First-principles data

| Compound | Space group | Case | Method | Remark | Result | experiment |
|---|---|---|---|---|---|---|
| Nb2SnB3 | Cmmm | - | DFT-r2SCAN | - | formation energy -0.57 eV per atom | - |
| Pd2(SeO3)(TeO3) | Pm | (001) slab | r²SCAN+rVV10 | may be polar | E_surf 0.33 J/m^2 | - |
| Mo3Co2Au3 | P2/m | - | DFT-r2SCAN | - | V/N 15.2 Å³ per atom | - |
| (031)-oriented Y3Cu2Al9 surface | Immm | - | DFT-r2SCAN | - | E_surf 1.40 J/m^2 | - |
| Ti3Cu2CdGa6 | P4/mmm | - | vdW-DF-cx | - | formation energy -0.36 eV per atom | - |
| NiIrP6 | C2/m | - | DFT-r2SCAN | - | largest atomic magnetic moment 0.15 μ_B; magnetisation μ_0M 0.03 T; magnitude of the spin polarisation of the Fermi-level density of states 17 % | - |
| Rb2Ba2Ca3H12 | R-3 | - | DFT-r2SCAN | - | modulus of elasticity in shear 19 GPa; Young's modulus 46 GPa | - |
| SmCo2B2 | I4/mmm | - | DFT-r2SCAN | - | density 7.85 g/cm3; density of states at the Fermi level 0.33 per eV per atom | - |
| Cs2Sc5Cu6Sn6 | P3m1 | - | r²SCAN+rVV10 | - | density 5.54 g/cm3; E_hull (compound itself excluded from the hull) 47 meV atom⁻¹; energy of cohesion 4.08 eV per atom; density of states at the Fermi level 0.26 per eV per atom | - |
| SnIrBr5 | P21/c | no spin | DFT-r2SCAN | - | V/N 34.7 Å³ per atom | - |
| (10-2)-oriented As4S4 surface | C2/c | - | r²SCAN+rVV10 | - | E_surf 0.19 J/m^2 | - |
| Ni3RhPt2 | P2/m | - | DFT-r2SCAN | - | net magnetization 0.71 μ_B/atom | - |
| LaMoN3 | C2/c | - | DFT-r2SCAN | - | calculated bandgap energy 2.40 eV | - |
| CsZr9O6N6 | P-62m | - | DFT-r2SCAN | - | density 5.52 g/cm3; E_hull (compound itself excluded from the hull) 63 meV atom⁻¹; energy of cohesion 6.97 eV per atom; density of states at the Fermi level 0.17 per eV per atom | - |
| (10-1)-oriented Sb4As2Se3 surface | C2/m | - | r²SCAN+rVV10 | - | IP 4.75 eV | - |
| (010)-oriented Li23N8H surface | Pmn21 | - | DFT-r2SCAN | - | E_surf 0.76 J/m^2 | - |
| Y2RuO6 | P21/c | neutral Ru monovacancy (V_Ru), Ru-rich | DFT-r2SCAN | - | formation enthalpy 7.13 eV | - |
| BaSr3In2O6Cl2 | P21 | - | DFT-HSE06 | - | calculated min. direct gap 3.70 eV; calculated E_g^SOC 3.70 eV | - |
| Mo3GaSi5 | I4mm | (001) surface | RPBE | on the Si side of (001), C next to Mo and Si, O to Si | RPBE energy barrier for dissociative chemisorption of CO(g) 0.46 eV; ΔE‡(CO* dissociation, RPBE) 0.82 eV; CO dissociation TS energy (RPBE) 0.46 eV; DFT-RPBE energy of side-by-side CO dissociation products -1.46 eV | - |
| cubic BaZrO3 | Pm-3m | - | DFT-HSE06 | - | V/N 14.7 Å³ per atom | volume = 14.73 Å³/atom (diffraction) |
| K14Zn3As6O | R-3 | - | r²SCAN+rVV10 | - | density 2.46 g/cm3; E_hull (compound itself excluded from the hull) 45 meV atom⁻¹; energy of cohesion 2.24 eV per atom | - |
| Hf9VSi4 | Fmmm | - | a learned potential, on a structure that the potential relaxed and DFT didn't | - | volume after relaxation with a machine-learning interatomic potential instead of DFT 18.47 Å³ per atom; formation energy from a machine-learning potential on its own relaxed structure without DFT relaxation -0.617 eV per atom; energy relative to competing phases from a machine-learning potential, on a geometry optimized with the potential but not with DFT 46 meV atom⁻¹ | - |
| ZnAl2As2Te | Pmn21 | - | DFT-r2SCAN | - | density 4.46 g/cm3; E_hull (compound itself excluded from the hull) 29 meV atom⁻¹; energy of cohesion 3.36 eV per atom | - |
| SrCa2SiO5 | P21/c | - | DFT-r2SCAN | - | net magnetization 0.00 μ_B/atom | - |